DFT results

[DFT-PBEsol] Ta2VTiC4 [P2/m, no. 10]: electronic DOS in a window of about ±0.2 eV centered on the Fermi energy = 0.402 states/eV per atom, Hill-averaged shear modulus GH = 225.3 GPa, VRH Young's modulus = 545.2 GPa, VRH Poisson's ratio = 0.210, polycrystalline P-wave velocity = 7.686 km/s, vt (polycrystal) = 4.657 km/s
[mBEEF] V2HfSe4 [Imma, no. 74]: maximum site-projected spin moment = 2.532 μ_B
[PBEsol+U] Ga2CuAgO4 [P-6m2, no. 187], at 4.5 GPa: V/N = 11.1 Å³/atom
[MS2] AuSrP [P-6m2, no. 187]: electronic DOS in a window of about ±0.2 eV centered on the Fermi energy = 0.259 states/eV per atom, average Fermi velocity = 3.973 10⁵ m/s
[hybrid DFT (HSE06)] GdVO4 [P4/nbm], -2% uniaxial strain along [110]: maximum site-projected spin moment = 6.955 μ_B, strain-induced change in total energy = 2.265 meV/atom, uniaxial stress σ (positive in tension) = -3.020 GPa
[DFT (LDA)] Hf2V3Rh [R-3m] (remark: doubtful: it includes the strain energy of another functional's geometry): enthalpy of formation = -0.33 eV atom⁻¹
[PET-MAD-S 1.6 (machine-learned potential)] AlGa3NAs3 [Amm2, no. 38]: V/N = 19.7 Å³/atom
[DFT (r2SCAN)] Sn3AlLu2O6 [C2/m, no. 12]: frequency of the lowest Γ-point optical mode (negative values denote imaginary frequencies) = 48.31 cm^-1
[hybrid DFT (HSE06)] CuV2O6 [P-1]: maximum site-projected spin moment = 0.707 μ_B [measured: ordered moment = 0.72 μB (for Cu, assuming one of two possible magnetic structures, extrapolated to 0 K, by neutron diffraction, on a powder)]
[EAM (force field)] CuW2Ta2 [C2/m, no. 12]: V/N = 16.0 Å³/atom
[DFT (LDA)] AlGa4As2Sb3 [Cm, no. 8]: direction-averaged hole mass mh (harmonic mean) = 0.067 m₀
[DFT (r2SCAN)] Co4YLa3 [Imm2, no. 44]: electronic DOS in a window of about ±0.4 eV centered on the Fermi energy = 0.600 states/eV per atom, spin polarisation in the vicinity of the Fermi level = 9.56 %, largest normal-mode wavenumber at the simulation cell's Brillouin-zone center = 311.1 cm^-1, maximum site-projected spin moment = 1.267 μ_B, mixing energy relative to LaCo and YCo in the P63/mmc structure = 3.835 meV/atom
[DFT (r2SCAN)] Zn4AgInLa6 [I4/mmm, no. 139], -2.4% uniaxial strain along [001]: a-axis length = 5.413 Å, lattice parameter c = 22.37 Å, crystallographic density Dx = 6.678 g/cm3, mean distance to the closest neighbouring atom = 3.264 Å, shortest Ag–neighbor distance in the first coordination shell = 3.372 Å, maximum distance from Ag to its first-shell neighbors = 3.827 Å
[DFT (r2SCAN)] BiGaSe4 [Cmmm, no. 65]: V/N = 27.2 Å³/atom
[DFT-PBEsol] InMgCa [I4/mmm, no. 139]: electronic DOS in a window of about ±0.2 eV centered on the Fermi energy = 0.676 states/eV per atom, ħω_p (directional average) = 4.747 eV, Drude ħω_p (ab-plane component) = 5.244 eV, intraband plasma frequency ωp (E ∥ c) = 3.548 eV, (ρλ)_avg over directions = 13.25 10⁻¹⁶ Ω m², in-plane ρλ product = 11.05 10⁻¹⁶ Ω m²
[PET-OMAD-S (machine-learned potential)] NaCl-type lanthanum phosphide: V/N = 26.9 Å³/atom [measured: volume = 27.18 Å³/atom (diffraction)]